Calculated properties

Ga2Sn2Bi (space group I4/mmm) by PET-OMat-S (machine-learned potential) -> formation energy 0.1 eV/atom
In2Te3 (space group R-3c) by BLYP (remark: doubtful: it includes the strain energy of another functional's geometry) -> formation energy -0.2 eV/atom; vs expt.: In2Te3 (F-43m): formation enthalpy -45.8 kcal/mol, or -0.397 eV/atom (298 K)
Ti8FeCo3In4 (space group P1) by BEEF-vdW (remark: doubtful: it includes the strain energy of another functional's geometry) -> formation energy -0.2 eV/atom
LiFeN (space group Pmn21) by DFT (r2SCAN) (remark: doubtful: it includes the strain energy of another functional's geometry) -> formation energy -0.3 eV/atom
Ga2Al3N5 (space group Imm2) by DFT-PBEsol -> formation energy -1.1 eV/atom
YZrZn2 (space group Fm-3m) by DFT (r2SCAN) -> formation energy -0.3 eV/atom
Zr3TiCd2Au2 (space group P21/m) by DFT (r2SCAN) -> formation energy -0.3 eV/atom
TaNb2W2Mo (space group Amm2) by DFT (r2SCAN) -> formation energy -0.1 eV/atom
InGa3As4 (space group Pm-3m) by hybrid DFT (HSE06) -> formation energy 0.0 eV/atom
NbCo3C4 (space group Pm-3m) by PET-OMat-S (machine-learned potential) -> formation energy 0.6 eV/atom
LuInI6 (space group C2), isolated sheet, 1 layer by rev-vdW-DF2 -> formation energy -1.2 eV/atom
MgZn5O6 (space group C2/m) by MACE-MPA-0 (machine-learned potential) -> formation energy -1.7 eV/atom
NaIO3 (space group Pnma) by DFT (r2SCAN) -> formation energy -1.0 eV/atom; vs expt.: formation enthalpy -481.8 kJ/mol (298.15 K, National Bureau of Standards evaluation of thermochemical measurements)
CdHg2Se3 (space group Cc) by r²SCAN+D3(BJ) -> formation energy -0.4 eV/atom
Y4CuAg3Se8 (space group P3m1) by hybrid DFT (HSE06) -> formation energy -1.4 eV/atom
InSn (space group I41/amd) by PET-OMat-S (machine-learned potential) -> formation energy 0.0 eV/atom